Crystal & Symmetry & System & lab value & Theory & Formation energy per atom [eV atom⁻¹] \\
\hline
W9ZnC8 & P-6m2 & - & - & r2SCAN meta-GGA & -0.12 \\
LuRhPd2 & P4/mmm & - & - & r2SCAN meta-GGA & -0.74 \\
BaZrF6 & R-3 & - & - & r2SCAN meta-GGA & -4.14 \\
CaNi4Al2 & P42/mnm & - & - & DFT (PBE) & -0.36 \\
Ba2ScInO5 & Ima2 & - & - & DFT-LDA & -2.94 \\
SmPdIn & P-62m & - & - & r2SCAN meta-GGA & -0.90 \\
Y3ThN4 & R-3m & - & - & DFT (PBE) & -1.65 \\
KCaBr3 (potassium calcium bromide) & Cmcm & - & - & r2SCAN meta-GGA & -2.21 \\
Rb2B2As2O7 & R-3m & - & - & r2SCAN meta-GGA & -2.01 \\
Zr2Te2BrCl & Pmn21 & - & - & r²SCAN+rVV10 & -1.38 \\
Rb3Mg(PH2)2(PO4) & P-1 & - & - & r2SCAN meta-GGA & -1.45 \\
ScNiGa5 & P4/mmm & - & - & r2SCAN meta-GGA & -0.47 \\
penroseite (nickel diselenide) & - & - & formation enthalpy -108.78 kJ/mol, or -0.37582 eV/atom & r²SCAN+rVV10 & -0.35 \\
Na3Er2Cl9 & R32 & - & - & r2SCAN meta-GGA & -2.39 \\
KTaO3 (potassium tantalate) & Pm-3m & - & formation enthalpy -1408 kJ/mol (perovskite, powder, calorimetry) & r²SCAN+rVV10 & -2.98 \\
ScPdAl2 & Cmcm & - & - & r2SCAN meta-GGA & -0.80 \\
La3Rh2Cu2Zn4 & Immm & - & - & r2SCAN meta-GGA & -0.46 \\
Pt3Ga2Ge5 & I4/mmm & - & - & r2SCAN meta-GGA & -0.25 \\
InTe2 & R-3m & - & - & r²SCAN+rVV10 & -0.15 \\
K2HgSiO4 & C2 & - & - & DFT-LDA & -2.08 \\
CsTlGe2Cl6 & R3 & - & - & r²SCAN+rVV10 & -1.33 \\
NaGaO2 & R-3m & - & - & DFT (PBEsol) & -1.89 \\
CsBePO4 (cesium beryllium phosphate) & P63mc & - & - & r2SCAN meta-GGA & -2.65 \\
ReAlSi & I4mm & - & - & r2SCAN meta-GGA & -0.51 \\
LiY2CI2 & P-3m1 & - & - & r2SCAN meta-GGA & -1.03 \\
LaAlI & P-3m1 & - & - & vdW-DF-cx & -0.98 \\
BiSCl (bismuth sulfochloride) & R-3m & - & BiSCl (Pnma): formation enthalpy -208 kJ/mol, or -0.717 eV per atom (give or take 0.023, at 298 K, from decomposition pressures) & r²SCAN+rVV10 & -0.74 \\
ScCo2Si2 & I4/mmm & - & - & r2SCAN meta-GGA & -0.72 \\
Cs20K6Si6O25 & R-3 & no spin & - & r2SCAN meta-GGA & -2.06 \\
Hf7Rh8Hg3Cd2 & P4/mmm & - & - & r²SCAN+rVV10 & -0.67 \\
YRhAs & Pnma & no spin & - & r2SCAN meta-GGA & -1.23 \\
IrCu4Ga & Cmmm & - & - & DFT (PBE) & -0.08 \\